Computed values

Calculations on Pb<sub>2</sub>Hf<sub>2</sub>ZrO<sub>8</sub> (C2/m, monoclinic) (at 15 gigapascals) with PBEsol yield a volume of 13.7 Å³ per atom.
Calculations on NaLiZnS<sub>2</sub> (P3m1, trigonal) with PBEsol yield a volume of 17.9 Å³ per atom.
With SevenNet-0+D3(BJ) (machine-learned potential), we obtain for NaScS2 (R-3m) (-3% uniaxial strain along [11-20]) a volume of 19.1 Å³ per atom.
With r2SCAN+D3(BJ), we obtain for C<sub>26</sub>H<sub>16</sub>O<sub>2</sub> (P2/c, monoclinic) a volume of 9.3 Å³ per atom.
With MACE-MPA-0 (machine-learned potential), we obtain for Nb<sub>2</sub>Ta<sub>3</sub>Mo<sub>4</sub> (P-3m1, trigonal) a volume of 17.0 Å³ per atom.
Calculations on Ti<sub>4</sub>Ge<sub>3</sub>O (Cmmm, orthorhombic) with r2SCAN yield a volume of 15.5 Å³ per atom.
Calculations on Mg<sub>2</sub>GeSiN<sub>4</sub> (I-42m, tetragonal) with PET-OMat-S (machine-learned potential) yield a volume of 11.3 Å³ per atom.
Calculations on TiCu<sub>2</sub>Pt (P4/mmm, tetragonal) with PBEsol yield a volume of 13.4 Å³ per atom.
With PBEsol, we obtain for Pd<sub>2</sub>CuGa (P4/mmm, tetragonal) a volume of 13.5 Å³ per atom.
Calculations on PbCdSn2Se4 (I4/mmm) with PBEsol yield a volume of 25.9 Å³ per atom.
Experimentally, RhTi (P4/mmm) has a volume of 14.95 Å³/atom (diffraction). Calculations on B2 RhTi (Pm-3m) with r2SCAN yield a volume of 14.8 Å³ per atom.
Calculations on FeSi (Pm-3m, cubic) with LDA yield a volume of 9.9 Å³ per atom.
Calculations on C<sub>2</sub>H<sub>9</sub>N<sub>4</sub>O<sub>4</sub>As (Cc, monoclinic) with r2SCAN+rVV10 yield a volume of 9.0 Å³ per atom.
Calculations on MgCd3SeTe3 (P3m1) (-1.2% biaxial strain in the (0001) plane) with HSE06 yield a volume of 32.8 Å³ per atom.
With r2SCAN, we obtain for Ru<sub>2</sub>NiAl (Fm-3m, cubic) (+0.5% (001) biaxial strain) a volume of 12.8 Å³ per atom.
Calculations on Fe<sub>3</sub>Co<sub>2</sub>Mn (P-3m1, trigonal) with r2SCAN yield a volume of 11.7 Å³ per atom.
With CHGNet 0.3.0 (machine-learned potential), we obtain for Zr<sub>6</sub>C<sub>2</sub>O (P4<sub>2</sub>/mnm, tetragonal) a volume of 16.9 Å³ per atom.
With r2SCAN, we obtain for Ge<sub>3</sub>Sn<sub>2</sub>SeTe<sub>4</sub> (Imm2, orthorhombic) a volume of 29.1 Å³ per atom.
With PBEsol, we obtain for BaPtGe<sub>2</sub> (R-3m, rhombohedral) a volume of 23.0 Å³ per atom.
Calculations on NbIrCu<sub>4</sub> (F-43m, cubic) with PET-OMat-S (machine-learned potential) yield a volume of 13.0 Å³ per atom.
Calculations on RuAl<sub>2</sub>B<sub>2</sub> (P4/mbm, tetragonal) with HSE06 yield a volume of 10.2 Å³ per atom.
Measurements on YSi2 (P6/mmm) find a volume of 17.53 Å³/atom (diffraction). Calculations on ThSi2-type YSi<sub>2</sub> with vdW-DF3-opt2 yield a volume of 19.1 Å³ per atom.
With r2SCAN, we obtain for Ni<sub>3</sub>Cu<sub>7</sub> (C2/m, monoclinic) a volume of 11.1 Å³ per atom.
With HSE06, we obtain for Ca<sub>4</sub>HfZr<sub>3</sub>S<sub>12</sub> (Pm, monoclinic) a volume of 21.7 Å³ per atom.
Measurements on CdGeP2 (I-42d) find a volume of 22.15 Å³/atom (diffraction). Calculations on chalcopyrite CdGeP<sub>2</sub> (I-42d, tetragonal) with PBEsol yield a volume of 22.2 Å³ per atom.
Calculations on Cd4Hg2SeSTe4 (C222) (+0.5% biaxial strain in the (001) plane) with PET-OMat-S+D3(BJ) (machine-learned potential) yield a volume of 32.2 Å³ per atom.
With EAM (force field), we obtain for Fe2CoPt2Ni3 (Pmmm) (-1.5% uniaxial strain along [100]) a volume of 11.6 Å³ per atom.
Calculations on Zr<sub>4</sub>MoGa<sub>3</sub> (I4/mcm, tetragonal) with PBEsol yield a volume of 18.2 Å³ per atom.
With r2SCAN, we obtain for La<sub>2</sub>Ni<sub>2</sub>In (P4/mbm, tetragonal) (+2.4% (100) biaxial strain) a volume of 23.0 Å³ per atom.
With MS2, we obtain for WMoCo2 (P4/mmm) a volume of 12.7 Å³ per atom.
Measurements on unstrained K2TeBr6 (Fm-3m) find a volume of 34.47 Å³/atom (diffraction). With HSE06, we obtain for cubic K<sub>2</sub>TeBr<sub>6</sub> (Fm-3m, cubic) (-1% uniaxial deformation along [001]) a volume of 35.6 Å³ per atom.
Calculations on Pt<sub>2</sub>Cu<sub>3</sub>Au<sub>3</sub> (P2/m, monoclinic) (P2/m site ordering, fraction of unlike pairs = 53%) with SevenNet-0 (machine-learned potential) yield a volume of 15.5 Å³ per atom.